First-principles data

compound, space group, system, method, mean atomic volume [Å³/atom], lab value
fcc Ir, Fm-3m, biaxially strained by -1.5% in the (001) plane, MEAM (force field), 13.9, unstrained Ir (Fm-3m): volume 14.15 Å³/atom (diffraction)
cubic Li3Sb, -, -2.25% uniaxial strain parallel to [111], PBEsol+D3(BJ), 15.6, unstrained Li3Sb (Fm-3m): volume 17.64 Å³/atom (diffraction)
B2 AuLu, -, -, r2SCAN meta-GGA, 21.5, volume 21.35 Å³/atom (diffraction)
Cs2AgSbCl6 double perovskite, Fm-3m, +1.2% biaxial strain in the (111) plane, r2SCAN meta-GGA, 30.9, "unstrained Cs2AgSbCl6 (Fm-3m): volume 30.32 Å³/atom (213 K, diffraction)"
Sc2AlN3 (scandium aluminum nitride), I4/mmm, -, PET-OMAD-S (machine-learned potential), 10.3, -
AlB2N2P, I-4m2, biaxially strained by -2.4% in the (001) plane, DFT-LDA, 8.8, -
SrCaS2 (strontium calcium sulfide), P4/mmm, -, DFT (PBEsol), 24.7, -
AlCHfN, P3m1, -, DFT (PBEsol), 11.0, -
wurtzite MgSe, P63mc, -2% biaxial strain in the (0001) plane, PET-OMat-S+D3(BJ) (machine-learned potential), 25.3, -
fluorite-type H2Lu, Fm-3m, -, PW91, 10.4, volume 10.62 Å³/atom (diffraction)
Al2BSb3, P3m1, -, DFT (PBEsol), 25.5, -
rock-salt CsCl, Fm-3m, -, DFT (PBE), 44.1, volume 43.24 Å³/atom (diffraction)
rutile-type PdF2, P42/mnm, -, DFT (PBEsol), 13.4, volume 13.87 Å³/atom (diffraction)
ScAlIn2 intermetallic, P4/mmm, -, DFT (PBEsol), 20.2, -
HfTiN, Pmn21, -, r2SCAN meta-GGA, 13.8, -
wurtzite MgS, P63mc, -, DFT (PBEsol), 22.5, MgS (Fm-3m): volume 17.61 Å³/atom (diffraction)
ScAlN2, P4/mmm, +2.4% uniaxial strain along [110], DFT (PBE), 10.3, -
hcp Na, -, -, DFT-LDA, 33.4, "volume 37.81 Å³/atom (5 K, diffraction)"
SrB6, Pm-3m, -, DFT (PBEsol), 10.4, -
D022 Al3Nb, I4/mmm, at p = 5 GPa, PET-MAD-S 1.6 (machine-learned potential), 15.2, -
InAl3P4 (indium aluminum phosphide), P-4m2, -, GFN1-xTB (tight binding), 22.7, -
Ba2Mg4Bi3As (barium magnesium bismuth arsenide), Cm, -, DFT-LDA, 30.6, -
Cs2GeCl6, Fm-3m, -, DFT (PBEsol), 29.5, volume 29.56 Å³/atom (diffraction)
antifluorite Mg2Sn, Fm-3m, -, PET-OMAD-S (machine-learned potential), 25.5, volume 25.80 Å³/atom (diffraction)
Pd2AgSn intermetallic, P-6m2, -, DFT (PBEsol), 19.0, -
ε-NTi2, P42/mnm, -, GFN1-xTB (tight binding), 12.3, volume 12.37 Å³/atom (diffraction)
HfPtSi (hafnium platinum silicide), F-43m, biaxially strained by +2.4% in the (001) plane, AM05+SOC, 18.6, unstrained HfPtSi (Pnma): volume 15.91 Å³/atom (diffraction)
TaZr2TiN4 (tantalum zirconium titanium nitride), P4/mmm, -, DFT (PBE), 11.2, -
AlB2-type TaB2, P6/mmm, -, PET-MAD-S 1.6 (machine-learned potential), 9.1, volume 8.90 Å³/atom (diffraction)
perovskite LaNiO3, R-3c, -, DFT (PBEsol), 10.9, volume 11.25 Å³/atom (diffraction)
SSeZn2, P-4m2, -, DFT (PBE), 21.8, -
rock-salt TiN, Fm-3m, +1% biaxial strain in the (110) plane, GFN1-xTB (tight binding), 9.3, unstrained TiN (Fm-3m): volume 9.49 Å³/atom (diffraction)